Simulation summary

delafossite CuGaO2, uniaxial [11-20] strain of -0.75% by r2SCAN => volume 10.9 Å³/atom; vs observed: unstrained CuGaO2 (R-3m): volume 11.32 Å³/atom (diffraction)
Ba3ZnO4 (Amm2) by GW (G₀W₀@r²SCAN) => theoretical smallest direct gap 3.130 eV, median energy of the optical transitions 8.898 eV
A15 Zr3Au (Pm-3n), (111) biaxial strain, ε_∥ = +3%, ε_⊥ = 0 by PET-OMat-S (machine-learned potential) => energy relative to the unstrained cell 29.73 meV/atom, mean in-plane stress, positive in tension 7.158 GPa
Bi3SbS3 (P21/m), +2% biaxial strain in the (100) plane, other dimensions held by r2SCAN => mean electron effective mass 0.20 m_e
SnTiPtSe6 (P-31m) by HSE06+D3(BJ) => theoretical band gap 0.00 eV
Ga7N5P2 (I-4m2) by PET-MAD-S 1.6 (machine-learned potential) => shear modulus (Hill average) 76.82 GPa, Young's modulus (Hill average) 195.6 GPa, elastic constant C11 251.6 GPa, elastic constant C12 62.53 GPa, elastic constant C13 115.2 GPa, elastic constant C33 205.9 GPa
Sc5FePd4 (P4/mmm) by PBEsol => formation energy -0.75 eV/atom
TaRuFeTl (F-43m) by PBEsol => bulk modulus 228 GPa
ordered Ge0.5Sn0.5Hf2C2 (I-4), constrained to the GeTa4C4Sn lattice by r2SCAN => theoretical band gap 0.71 eV
PbGe3Si14C2 (Pm), (100) biaxial strain, ε_∥ = +2%, ε_⊥ = 0 by HSE06 => theoretical band gap 0.16 eV
Ti5Co4Al (P4/mmm) by AM05 (remark: doubtful) => net magnetic moment 0.18 μB/atom
MgPd3Cu2 (P-3m1) by HSE06 => theoretical band gap 0.00 eV
Sr2OsRhO6 (R-3) by CHGNet 0.3.0 (machine-learned potential) => elastic constant C44 25.00 GPa, Poisson's ratio (Hill average) 0.403, longitudinal speed of sound in a polycrystal 4.821 km/s, transverse speed of sound in a polycrystal 1.944 km/s, elastic Debye temperature 281.1 K
SrCaTi4O10 (P1) by r2SCAN => density 3.820 g/cm³, mean distance to the nearest neighbour 1.888 Å, lattice constant a 5.664 Å, lattice constant b 5.739 Å, lattice constant c 7.309 Å, mean distance from the Ti site to its first shell of neighbours 1.909 Å
Mg2AgAu3Hg10 (Cm) by r2SCAN => density of states within about 0.4 eV of the Fermi level 0.300 states/eV per atom
VAu6Zn (P4/mmm) by MACE-MPA-0 (machine-learned potential) => elastic Debye temperature 163.1 K